{"formula": "SnN2H4F2", "sg": "#12", "xc": "r2SCAN+rVV10", "band gap pressure coefficient [meV/GPa]": 28.5, "calculated band gap volume deformation potential [eV]": -1.03, "calculated dE_g^dir/d ln V [eV]": -1.84, "K [GPa]": 36.1}
{"formula": "BaScBS4", "sg": "P21/m", "xc": "r2SCAN", "band gap pressure coefficient [meV/GPa]": -3.3, "calculated band gap volume deformation potential [eV]": 0.17, "calculated dE_g^dir/d ln V [eV]": -0.66, "K [GPa]": 50.6}
{"formula": "SnTiO3", "sg": "#87", "experiment": "SnTiO3 (R-3): bulk modulus 23 GPa (synchrotron powder diffraction in a diamond anvil cell to 19 GPa)", "xc": "r2SCAN+rVV10", "band gap pressure coefficient [meV/GPa]": -94.6, "calculated band gap volume deformation potential [eV]": 5.60, "calculated dE_g^dir/d ln V [eV]": 5.60, "K [GPa]": 59.2}
{"formula": "C9H9F3N2O3S", "sg": "P21", "xc": "r2SCAN+rVV10", "band gap pressure coefficient [meV/GPa]": -33.9, "calculated band gap volume deformation potential [eV]": 0.52, "calculated dE_g^dir/d ln V [eV]": 0.48, "K [GPa]": 15.4}
{"formula": "InTaO4", "sg": "C2/m", "experiment": "InTaO4 (P2/c): bulk modulus 179 GPa (powder, X-ray diffraction under pressure)", "xc": "r2SCAN", "band gap pressure coefficient [meV/GPa]": 50.8, "calculated band gap volume deformation potential [eV]": -8.93, "calculated dE_g^dir/d ln V [eV]": -9.01, "K [GPa]": 176}
{"formula": "CaCuW2O8", "sg": "P-1", "xc": "r2SCAN", "band gap pressure coefficient [meV/GPa]": 6.9, "calculated band gap volume deformation potential [eV]": -0.47, "calculated dE_g^dir/d ln V [eV]": -0.41, "d ln μ/d ln V of the magnetic moment μ": 0.02, "K [GPa]": 68.1}
{"formula": "InF4", "sg": "#12", "xc": "r2SCAN+rVV10", "band gap pressure coefficient [meV/GPa]": -97.6, "calculated band gap volume deformation potential [eV]": 0.38, "calculated dE_g^dir/d ln V [eV]": 0.43, "K [GPa]": 3.9}
{"formula": "Sr5SbP2", "sg": "#140", "xc": "r2SCAN+rVV10", "band gap pressure coefficient [meV/GPa]": 45.9, "calculated band gap volume deformation potential [eV]": -1.72, "calculated dE_g^dir/d ln V [eV]": 0.41, "d ln μ/d ln V of the magnetic moment μ": 0.00, "K [GPa]": 37.5}
{"formula": "BeCN2", "sg": "#8", "xc": "r2SCAN+rVV10", "band gap pressure coefficient [meV/GPa]": -34.3, "calculated band gap volume deformation potential [eV]": 1.15, "calculated dE_g^dir/d ln V [eV]": 0.50, "K [GPa]": 33.5}
{"formula": "Mn2Sr2BaSi4O14", "sg": "#5", "xc": "r2SCAN+U", "band gap pressure coefficient [meV/GPa]": 18.0, "calculated band gap volume deformation potential [eV]": -1.91, "calculated dE_g^dir/d ln V [eV]": -1.40, "d ln μ/d ln V of the magnetic moment μ": 0.11, "K [GPa]": 106}
{"formula": "RhCr3S6", "sg": "#148", "xc": "r2SCAN", "band gap pressure coefficient [meV/GPa]": -28.4, "calculated band gap volume deformation potential [eV]": 2.34, "d ln μ/d ln V of the magnetic moment μ": 0.44, "K [GPa]": 82.4}
{"formula": "ZnCa2BaO4", "sg": "#63", "xc": "r2SCAN", "band gap pressure coefficient [meV/GPa]": 7.5, "calculated band gap volume deformation potential [eV]": -0.78, "K [GPa]": 104}
{"formula": "Ni4Hf3Sb4", "sg": "#121", "xc": "r2SCAN", "band gap pressure coefficient [meV/GPa]": 3.0, "calculated band gap volume deformation potential [eV]": -0.37, "calculated dE_g^dir/d ln V [eV]": -0.82, "K [GPa]": 122}
{"formula": "C8H7NO4S", "sg": "#2", "xc": "r2SCAN+rVV10", "band gap pressure coefficient [meV/GPa]": -114, "calculated band gap volume deformation potential [eV]": 1.51, "calculated dE_g^dir/d ln V [eV]": 1.39, "K [GPa]": 13.3}
{"formula": "GaInMgSe4", "sg": "#82", "xc": "r2SCAN+rVV10", "band gap pressure coefficient [meV/GPa]": 51.2, "calculated band gap volume deformation potential [eV]": -1.81, "calculated dE_g^dir/d ln V [eV]": -1.81, "K [GPa]": 35.3}
{"formula": "Cu2O(SeO3)", "sg": "P213", "experiment": "bulk modulus 74.8 GPa (cubic, quoted from earlier high-pressure experiment)", "xc": "r2SCAN", "band gap pressure coefficient [meV/GPa]": 5.4, "calculated band gap volume deformation potential [eV]": -0.37, "calculated dE_g^dir/d ln V [eV]": -0.34, "d ln μ/d ln V of the magnetic moment μ": 0.12, "K [GPa]": 67.3}
{"formula": "Mo4Y3LaO14", "sg": "#2", "xc": "r2SCAN+U", "band gap pressure coefficient [meV/GPa]": -9.2, "calculated band gap volume deformation potential [eV]": 1.77, "calculated dE_g^dir/d ln V [eV]": 1.29, "d ln μ/d ln V of the magnetic moment μ": 0.16, "K [GPa]": 192}
{"formula": "NbRhO4", "sg": "#13", "xc": "r2SCAN", "band gap pressure coefficient [meV/GPa]": 6.1, "calculated band gap volume deformation potential [eV]": -1.34, "calculated dE_g^dir/d ln V [eV]": -1.67, "K [GPa]": 219}
{"formula": "Gd2Mo2O7", "sg": "I41/a", "experiment": "Gd2Mo2O7 (Fd-3m): bulk modulus 151.8 GPa (powder, 295 K, synchrotron XRD in a diamond anvil cell)", "xc": "r2SCAN+U", "band gap pressure coefficient [meV/GPa]": -11.3, "calculated band gap volume deformation potential [eV]": 2.19, "calculated dE_g^dir/d ln V [eV]": 1.35, "d ln μ/d ln V of the magnetic moment μ": 0.05, "K [GPa]": 194}
{"formula": "AlGa2Te3", "sg": "#12", "xc": "r2SCAN+rVV10", "band gap pressure coefficient [meV/GPa]": -96.7, "calculated band gap volume deformation potential [eV]": 1.84, "calculated dE_g^dir/d ln V [eV]": 1.44, "K [GPa]": 19.0}
{"formula": "Ta3LaO9", "sg": "#11", "xc": "r2SCAN", "band gap pressure coefficient [meV/GPa]": 37.2, "calculated band gap volume deformation potential [eV]": -5.11, "calculated dE_g^dir/d ln V [eV]": -4.96, "K [GPa]": 137}
{"formula": "CoAsS", "sg": "Pmn21", "xc": "r2SCAN", "band gap pressure coefficient [meV/GPa]": -0.3, "calculated band gap volume deformation potential [eV]": 0.04, "calculated dE_g^dir/d ln V [eV]": -0.19, "K [GPa]": 141}
{"formula": "Cu3Y3Sb4", "sg": "#220", "xc": "r2SCAN", "band gap pressure coefficient [meV/GPa]": 0.6, "calculated band gap volume deformation potential [eV]": -0.05, "calculated dE_g^dir/d ln V [eV]": -0.67, "K [GPa]": 82.2}
{"formula": "K2NiF4-type FeK2F4", "xc": "r2SCAN+U", "band gap pressure coefficient [meV/GPa]": 36.0, "calculated band gap volume deformation potential [eV]": -1.75, "calculated dE_g^dir/d ln V [eV]": -1.72, "d ln μ/d ln V of the magnetic moment μ": 0.03, "K [GPa]": 48.6}
{"formula": "MgCaLiSiN3", "sg": "#12", "xc": "r2SCAN", "band gap pressure coefficient [meV/GPa]": 12.1, "calculated band gap volume deformation potential [eV]": -1.33, "calculated dE_g^dir/d ln V [eV]": -1.16, "K [GPa]": 110}
{"formula": "delta-zinc dicyanoaurate", "experiment": "ZnAu2(CN)4 (alpha polymorph, hexagonal, quartz-like, P6222): bulk modulus 16.7 GPa (298 K, variable-pressure crystallography)", "xc": "r2SCAN", "band gap pressure coefficient [meV/GPa]": -613, "calculated band gap volume deformation potential [eV]": 3.59, "calculated dE_g^dir/d ln V [eV]": 3.59, "K [GPa]": 5.9}
{"formula": "C11H21NO4", "sg": "#4", "xc": "r2SCAN+rVV10", "band gap pressure coefficient [meV/GPa]": 183, "calculated band gap volume deformation potential [eV]": -2.33, "calculated dE_g^dir/d ln V [eV]": -2.43, "K [GPa]": 12.7}
{"formula": "tetraarsenic pentasulfide (As4S5)", "sg": "#11", "xc": "r2SCAN+rVV10", "band gap pressure coefficient [meV/GPa]": -183, "calculated band gap volume deformation potential [eV]": 2.60, "calculated dE_g^dir/d ln V [eV]": 1.73, "K [GPa]": 14.2}
{"formula": "ZrGe2O6", "sg": "#162", "xc": "r2SCAN", "band gap pressure coefficient [meV/GPa]": 22.6, "calculated band gap volume deformation potential [eV]": -5.30, "calculated dE_g^dir/d ln V [eV]": -6.01, "K [GPa]": 234}
{"formula": "In3O4F", "sg": "Cc", "xc": "r2SCAN", "band gap pressure coefficient [meV/GPa]": 38.9, "calculated band gap volume deformation potential [eV]": -5.41, "calculated dE_g^dir/d ln V [eV]": -5.41, "K [GPa]": 139}
{"formula": "Mn2Sb3O5I3", "sg": "P-1", "xc": "r2SCAN+U+rVV10", "band gap pressure coefficient [meV/GPa]": -74.6, "calculated band gap volume deformation potential [eV]": 1.39, "calculated dE_g^dir/d ln V [eV]": 1.44, "d ln μ/d ln V of the magnetic moment μ": 0.02, "K [GPa]": 18.6}
{"formula": "In2SrBa2As4", "sg": "#12", "xc": "r2SCAN+rVV10", "band gap pressure coefficient [meV/GPa]": -17.4, "calculated band gap volume deformation potential [eV]": 0.73, "calculated dE_g^dir/d ln V [eV]": 1.45, "K [GPa]": 41.9}